Computed values

Q: What does r2SCAN meta-GGA give for orthorhombic TlVO3 (#57)?
A: The formation energy is -2.1 eV per atom.

Task: estimate the r2SCAN meta-GGA result for L21 ScCu2In.
Answer: volume 16 Å³ per atom
Experiment gives it a volume of 16.09 Å³/atom (diffraction).